[r²SCAN] AlRu8Ti2Si5 in P4/mmm, tetragonal, slab: large: adsorption energy of O by r2SCAN = -1.07 eV, adsorption energy of C less that of O by r2SCAN = 3.16 eV
[r²SCAN] Bi11Ba13O36 in P-1, triclinic: formation energy = -2.03 eV/atom
[r2SCAN+rVV10] o-MgB12C2: formation energy = -0.20 eV/atom
[r²SCAN] Co13Mn8Sb8 in I-4m2, tetragonal, elements: metals: energy of the cheapest swap of two unlike atoms = 1.20 eV
[HSE] PbV2O7 in P-31c: calculated least direct gap = 3.84 eV
[HSE] MgNb2O6 in C2/c: volume = 12.7 Å³/atom [experiment: MgNb2O6 (Pbcn): volume 11.31 Å³/atom (diffraction)]
[LAK] MgSr2P2 in Cmc2_1, orthorhombic: density = 3.19 g/cm³, energy above competing phases = -13 meV/atom
[r²SCAN] GaMoTaB3 in Cmcm, orthorhombic: bulk modulus = 259 GPa
[r2SCAN+rVV10] Na3TaSe4 in I-43m: formation energy = -1.14 eV/atom
[r2SCAN+rVV10] SnHg4Se6 in C222, orthorhombic: volume = 29.1 Å³/atom
[r²SCAN] Os4Y5Sr7O24 in P1, triclinic: volume = 13.6 Å³/atom
[r2SCAN+rVV10] Zn3MgO4 in Pmn2_1, orthorhombic: magnetic moment = 0.00 μB/atom
[r²SCAN] ReTa4 in I4/m, tetragonal: volume = 17.3 Å³/atom
[r²SCAN] GdLu6AlMo12O48 in P1 (remark: the magnetic order is undecided): largest atomic moment = 6.85 μB, magnetisation = 0.06 T, lead of parallel spins over the best other order = 0.0 meV per magnetic atom
[r2SCAN+U] TiFeSr2O6 in P4/mmm, tetragonal, V(O)⁰: change of the net moment by a vacancy = 1.98 μB
[r2SCAN+rVV10] MoWCsO6F in P1, triclinic, (001) slab: surface energy = 0.24 J/m2
[r²SCAN] Ga11CuOs20Hf14 in I-4, tetragonal, nonmagnetic calculation: volume = 16.0 Å³/atom
[HSE] Fe2O3 in Pbcn, orthorhombic: calculated least direct gap = 4.25 eV, density = 3.34 g/cm³, energy above competing phases = 66 meV/atom [experiment: Fe2O3 (corundum, R-3c): smallest direct gap 2.58 eV (photoelectrochemical spectral response); Fe2O3 (hematite, R-3c): density 5.26 g/cm³ (specific gravity)]
[r²SCAN] W3Sc2O12 in Pbcn, orthorhombic: density = 4.43 g/cm³, energy above competing phases = -8 meV/atom, cohesive energy = 6.68 eV/atom [experiment: density 4440 kg/m³, or 4.44 g/cm³]
[r²SCAN] V3WO10 in Pm: volume = 12.5 Å³/atom
[r2SCAN+rVV10] BiSbS3 in Pnma, orthorhombic: calculated band gap = 1.34 eV
[r2SCAN+U+rVV10] Cr5Li4F30 in P-1, triclinic: shear modulus = 19 GPa, Young's modulus = 46 GPa
[r²SCAN] BePd in Pnma, orthorhombic: bulk modulus = 178 GPa
[r2SCAN+rVV10] Bi2Sr4Se in I-42d, tetragonal: magnetic moment = 0.00 μB/atom